{"formula": "half-Heusler HfNiSn", "sg": "F-43m", "xc": "PET-OMAD-S (machine-learned potential)", "mean lattice thermal conductivity at 300 K [W/(m K)]": 14.60, "mean lattice thermal conductivity at 300 K with a single isotope of each element [W/(m K)]": 14.94, "experiment": "thermal conductivity = 7 W/(m K) (MgAgAs type, 298 K, approximate value)"}
{"formula": "GaInN4Sc2", "sg": "R-3m, no. 166", "xc": "PET-OMAD-S (machine-learned potential)", "mean lattice thermal conductivity at 300 K [W/(m K)]": 7.117, "lattice thermal conductivity across the c axis at 300 K [W/(m K)]": 8.400, "lattice thermal conductivity along the c axis at 300 K [W/(m K)]": 4.553, "mean lattice thermal conductivity at 300 K with a single isotope of each element [W/(m K)]": 7.136}
{"formula": "rutile magnesium difluoride", "case": "pressure: 6 GPa", "xc": "PET-OMat-S (machine-learned potential)", "mean lattice thermal conductivity at 300 K [W/(m K)]": 20.47, "lattice thermal conductivity across the c axis at 300 K [W/(m K)]": 17.09, "lattice thermal conductivity along the c axis at 300 K [W/(m K)]": 27.24, "mean lattice thermal conductivity at 300 K with a single isotope of each element [W/(m K)]": 20.74, "experiment": "MgF2 (P42/mnm) at ambient pressure: thermal conductivity = 15 W/(m K) (293 K), thermal conductivity = 21 W/(m K) (single crystal, in the basal plane), thermal conductivity = 0.21 W/(cm K), or 21 W/(m K) (single crystal, along c, at 273 or 293 K)"}
{"formula": "fluorite calcium difluoride", "case": "-1% isotropic strain within the (001) plane", "xc": "PET-MAD-S 1.6 (machine-learned potential)", "mean lattice thermal conductivity at 300 K [W/(m K)]": 9.896, "lattice thermal conductivity across the c axis at 300 K [W/(m K)]": 9.570, "lattice thermal conductivity along the c axis at 300 K [W/(m K)]": 10.55, "mean lattice thermal conductivity at 300 K with a single isotope of each element [W/(m K)]": 9.947, "experiment": "unstrained CaF2 (Fm-3m): thermal conductivity = 9.5 W/(m K) (298 K), thermal conductivity = 9.7 W/(m K) (Kodak Irtran 3)"}
{"formula": "zinc-blende ZnS", "sg": "F-43m", "case": "at 6 GPa", "xc": "PET-OMAD-S (machine-learned potential)", "mean lattice thermal conductivity at 300 K [W/(m K)]": 43.75, "mean lattice thermal conductivity at 300 K with a single isotope of each element [W/(m K)]": 51.55, "experiment": "ZnS (F-43m) at ambient pressure: thermal conductivity = 27 W/(m K) (300 K)"}
{"formula": "zinc-blende CdS", "sg": "F-43m", "case": "+2.4% uniaxial strain along [111]", "xc": "PET-OMat-S+D3(BJ) (machine-learned potential)", "mean lattice thermal conductivity at 300 K [W/(m K)]": 15.78, "lattice thermal conductivity across the c axis at 300 K [W/(m K)]": 14.91, "lattice thermal conductivity along the c axis at 300 K [W/(m K)]": 17.50, "mean lattice thermal conductivity at 300 K with a single isotope of each element [W/(m K)]": 16.65, "experiment": "CdS (phase not stated): thermal conductivity = 20 W/(m K) (along c, 300 K, impurities at least 1e16 cm-3); unstrained CdS (P63mc): thermal conductivity = 15.9 W/(m K) (287 K); unstrained CdS (greenockite, P63mc): thermal conductivity = 14 W/(m K) (in the basal plane)"}
{"formula": "GePt2SiTi2", "sg": "P-4m2, no. 115", "case": "under +2.25% shear between [001] and [110]", "xc": "PET-OMAD-S (machine-learned potential)", "mean lattice thermal conductivity at 300 K [W/(m K)]": 22.46, "lattice thermal conductivity across the c axis at 300 K [W/(m K)]": 22.74, "lattice thermal conductivity along the c axis at 300 K [W/(m K)]": 21.91, "mean lattice thermal conductivity at 300 K with a single isotope of each element [W/(m K)]": 23.09}
{"formula": "zinc-blende cadmium(II) selenide", "sg": "F-43m, no. 216", "xc": "DFT (PBEsol)", "mean lattice thermal conductivity at 300 K [W/(m K)]": 9.061, "mean lattice thermal conductivity at 300 K with a single isotope of each element [W/(m K)]": 9.389, "experiment": "CdSe (P63mc): thermal conductivity = 9 W/(m K) (300 K, approximate)"}
{"formula": "zinc germanium dinitride", "sg": "R-3m, no. 166", "xc": "PET-MAD-S 1.6+D3(BJ) (machine-learned potential)", "remark": "doubtful", "mean lattice thermal conductivity at 300 K [W/(m K)]": 7.092, "lattice thermal conductivity across the c axis at 300 K [W/(m K)]": 7.919, "lattice thermal conductivity along the c axis at 300 K [W/(m K)]": 5.440, "mean lattice thermal conductivity at 300 K with a single isotope of each element [W/(m K)]": 7.210}
{"formula": "zinc-blende gallium monoarsenide", "sg": "F-43m, no. 216", "xc": "PET-OMat-S+D3(BJ) (machine-learned potential)", "mean lattice thermal conductivity at 300 K [W/(m K)]": 35.17, "mean lattice thermal conductivity at 300 K with a single isotope of each element [W/(m K)]": 35.89, "experiment": "thermal conductivity = 0.46 W/(cm K) (300 K)"}
{"formula": "iron pyrite (ferrous disulfide)", "xc": "PET-OMat-S (machine-learned potential)", "mean lattice thermal conductivity at 300 K [W/(m K)]": 44.74, "mean lattice thermal conductivity at 300 K with a single isotope of each element [W/(m K)]": 47.95, "experiment": "thermal conductivity = 47.8 W/(m K) (single crystal, 295 K)"}
{"formula": "zinc-blende ZnSe", "sg": "F-43m, no. 216", "case": "uniaxially strained by -2.4% along [001]", "xc": "PET-OMat-S (machine-learned potential)", "mean lattice thermal conductivity at 300 K [W/(m K)]": 15.85, "lattice thermal conductivity across the c axis at 300 K [W/(m K)]": 15.87, "lattice thermal conductivity along the c axis at 300 K [W/(m K)]": 15.82, "mean lattice thermal conductivity at 300 K with a single isotope of each element [W/(m K)]": 16.68, "experiment": "unstrained ZnSe (F-43m): thermal conductivity = 19 W/(m K) (300 K), thermal conductivity = 0.19 W/(cm K) (298 K); unstrained ZnSe (cubic, F-43m): thermal conductivity = 18 W/(m K) (single crystal)"}
{"formula": "zinc-blende boron monophosphide", "case": "pressure: 6 GPa", "xc": "DFT (PBEsol)", "mean lattice thermal conductivity at 300 K [W/(m K)]": 611.3, "mean lattice thermal conductivity at 300 K with a single isotope of each element [W/(m K)]": 697.7, "experiment": "BP (cubic, F-43m) at ambient pressure: thermal conductivity = 500 W/(m K) (298 K)"}
{"formula": "TlInS2-II", "sg": "R-3m", "xc": "PET-OMat-S (machine-learned potential)", "mean lattice thermal conductivity at 300 K [W/(m K)]": 0.959, "lattice thermal conductivity across the c axis at 300 K [W/(m K)]": 1.067, "lattice thermal conductivity along the c axis at 300 K [W/(m K)]": 0.744, "mean lattice thermal conductivity at 300 K with a single isotope of each element [W/(m K)]": 0.961}
{"formula": "MgZn2O3", "sg": "I-4m2", "case": "+2% biaxial strain in the (100) plane", "xc": "PET-MAD-S 1.6 (machine-learned potential)", "mean lattice thermal conductivity at 300 K [W/(m K)]": 33.25, "lattice thermal conductivity across the c axis at 300 K [W/(m K)]": 37.14, "mean lattice thermal conductivity at 300 K with a single isotope of each element [W/(m K)]": 35.74}
{"formula": "B3 aluminium antimonide", "xc": "PET-OMat-S (machine-learned potential)", "mean lattice thermal conductivity at 300 K [W/(m K)]": 38.12, "mean lattice thermal conductivity at 300 K with a single isotope of each element [W/(m K)]": 39.22, "experiment": "thermal conductivity = 0.57 W/(cm K) (cubic, 300 K)"}